DFT results

When Zn<sub>3</sub>FeSe<sub>4</sub> (zinc iron selenide) (space group Pmm2, #25) is calculated with r²SCAN, the maximum magnetic moment on an individual atom is 3.33 Bohr magnetons, the saturation magnetisation μ_0M_s is 0.00 T and the energy change from FM to the most stable non-FM ordering is -93 meV per magnetic atom. When nickelous nitrate (space group Pa-3, #205) is calculated with r²SCAN+U (remark: the magnetic order is undecided), the maximum magnetic moment on an individual atom is 1.73 Bohr magnetons, the saturation magnetisation μ_0M_s is 0.23 T and the energy change from FM to the most stable non-FM ordering is 1 meV per magnetic atom. When KFePtO<sub>4</sub> (potassium iron platinum oxide) (space group Pmc2<sub>1</sub>, #26) is calculated with r²SCAN+U, the maximum magnetic moment on an individual atom is 3.97 Bohr magnetons, the saturation magnetisation μ_0M_s is 0.00 T and the energy change from FM to the most stable non-FM ordering is -11 meV per magnetic atom. We ran r²SCAN on Mn3NiSb4 (space group P63/mmc) and found that its maximum magnetic moment on an individual atom is 3.70 Bohr magnetons, its saturation magnetisation μ_0M_s is 0.78 T, its absolute value of the spin polarization at E<sub>F</sub> is 16 % and its energy change from FM to the most stable non-FM ordering is 9.8 meV per magnetic atom. We ran r²SCAN+U on Na4SrFe3(PO4)4 (space group Pm) (remark: the magnetic order is undecided) and found that its maximum magnetic moment on an individual atom is 3.42 Bohr magnetons, its saturation magnetisation μ_0M_s is 0.14 T and its energy change from FM to the most stable non-FM ordering is -2 meV per magnetic atom. We ran r²SCAN+U on LaGdCuTiO<sub>6</sub> (space group P2<sub>1</sub>, #4) (remark: the magnetic order is undecided) and found that its maximum magnetic moment on an individual atom is 6.84 Bohr magnetons, its saturation magnetisation μ_0M_s is 0.00 T and its energy change from FM to the most stable non-FM ordering is -58.5 meV per magnetic atom. We ran r²SCAN+U on TiNbO4 (space group C2/c) (remark: the magnetic order is undecided) and found that its maximum magnetic moment on an individual atom is 0.78 Bohr magnetons, its saturation magnetisation μ_0M_s is 0.18 T and its energy change from FM to the most stable non-FM ordering is 0.3 meV per magnetic atom. When Ca<sub>3</sub>Cu<sub>2</sub>O<sub>5</sub> (calcium copper oxide) (space group Immm, #71) is calculated with r²SCAN+U, the maximum magnetic moment on an individual atom is 0.55 Bohr magnetons, the saturation magnetisation μ_0M_s is 0.00 T and the energy change from FM to the most stable non-FM ordering is -155 meV per magnetic atom. We ran r²SCAN on Ti2VMo2 (space group I4/mmm) (remark: the magnetic order is undecided) and found that its maximum magnetic moment on an individual atom is 0.44 Bohr magnetons, its saturation magnetisation μ_0M_s is 0.00 T, its absolute value of the spin polarization at E<sub>F</sub> is 0.00 % and its energy change from FM to the most stable non-FM ordering is -0.8 meV per magnetic atom. We ran r²SCAN+U on Cr2TiV2O10 (space group P42nm) and found that its maximum magnetic moment on an individual atom is 2.32 Bohr magnetons, its saturation magnetisation μ_0M_s is 0.00 T and its energy change from FM to the most stable non-FM ordering is -14 meV per magnetic atom. When La<sub>4</sub>Ni<sub>2</sub>O<sub>9</sub> (lanthanum nickel oxide) (space group P2/c, #13) is calculated with r²SCAN+U (remark: the magnetic order is undecided), the maximum magnetic moment on an individual atom is 1.48 Bohr magnetons, the saturation magnetisation μ_0M_s is 0.12 T and the energy change from FM to the most stable non-FM ordering is 0.0 meV per magnetic atom. We ran r²SCAN on NdRuO3 (space group Pnma) (remark: 4f moments left out) and found that its maximum magnetic moment on an individual atom is 0.57 Bohr magnetons, its saturation magnetisation μ_0M_s is 0.00 T and its energy change from FM to the most stable non-FM ordering is -8 meV per magnetic atom. When vanadyl molybdate (space group P4/n, #85) is calculated with r²SCAN+rVV10, the maximum magnetic moment on an individual atom is 0.62 Bohr magnetons, the saturation magnetisation μ_0M_s is 0.00 T and the energy change from FM to the most stable non-FM ordering is -20 meV per magnetic atom. Experiment gives it an ordered moment of 0.41 μB (for V, 2 K, neutron powder diffraction). We ran r²SCAN+U on BaSrCuO<sub>3</sub> (barium strontium copper oxide) (space group Imm2, #44) and found that its maximum magnetic moment on an individual atom is 0.51 Bohr magnetons and its saturation magnetisation μ_0M_s is 0.00 T. When NiMn<sub>2</sub>Se<sub>4</sub> (nickel manganese selenide) (space group Fd-3m, #227) is calculated with r²SCAN, the maximum magnetic moment on an individual atom is 3.78 Bohr magnetons, the saturation magnetisation μ_0M_s is 0.50 T, the absolute value of the spin polarization at E<sub>F</sub> is 95 % and the energy change from FM to the most stable non-FM ordering is 83 meV per magnetic atom. When Ni<sub>6</sub>TiO<sub>8</sub> (nickel titanium oxide) (space group Fm-3m, #225) is calculated with r²SCAN+U+rVV10, the maximum magnetic moment on an individual atom is 1.66 Bohr magnetons, the saturation magnetisation μ_0M_s is 0.00 T and the energy change from FM to the most stable non-FM ordering is -105 meV per magnetic atom.